DFT results

Within PBE+D3(BJ), a sheet of IrBr3 (space group C2/m) (2 layers) is found to have a theoretical band gap of 1.58 eV.
Within GGA-PBE, intermetallic Mg₂Zn (space group C2/c) is found to have a volume of 19.6 Å³ per atom.
Within PBE+D4, In₃P₂As (space group I4̄m2) is found to have a hole mass (harmonic mean over directions) of 0.070 m_e.
Within r²SCAN, L12-ordered AgCu₃ is found to have a transverse speed of sound in a polycrystal of 2.257 km/s and an elastic Debye temperature of 321.7 K.
As measured, Ba2LaRuO6 (P-1) has an ordered moment of 1.96 μB (powder, for Ru, neutron diffraction). Ba2LaRuO6 (space group R-3) was studied in r²SCAN, where its largest spin moment on one atom equals 1.651 μB.
Within LDA, Sn₃ZrSi₄S₂O₁₄ (space group Pm) is found to have a formation energy of -2.31 eV per atom.
Ga₂NAs (space group P3m1) was studied in GGA-PBE, where its lattice constant a equals 3.629 Å, its lattice constant c equals 6.099 Å, its density equals 5.451 g/cm³, its mean distance to the nearest neighbour equals 2.118 Å and its shortest distance between two atoms equals 1.971 Å.
As measured, bulk InSe (rhombohedral, R3m) has a smallest direct gap of 1.35 eV. A sheet of monoclinic InSe (space group C2/m) (1 layer) was studied in HSE06@PBE, where its theoretical smallest direct gap equals 2.662 eV.
The (100) surface of In2AlN3 (space group Cmc21) (10.2 Å film) was studied in PW91, where its ionization potential equals 5.10 eV.
Al3P2As (space group Cm) was studied in MACE-MPA-0 (machine-learned potential), where its shear modulus (Hill average) equals 41.28 GPa, its Young's modulus (Hill average) equals 107.9 GPa and its highest zone-centre vibration of the computed cell equals 427.4 cm⁻¹.
Within HSE, Sc₃C₂F (space group P3̄m1) is found to have a theoretical smallest direct gap of 1.210 eV.
In the lab, GaP (zinc-blende, F-43m) shows a surface energy of 1.9 J/m² ((110) face). Within GGA-PBEsol, 2H-GaP(101̄0) surface (thickness t = 13.3 Å) is found to have a surface energy of 0.75 J/m².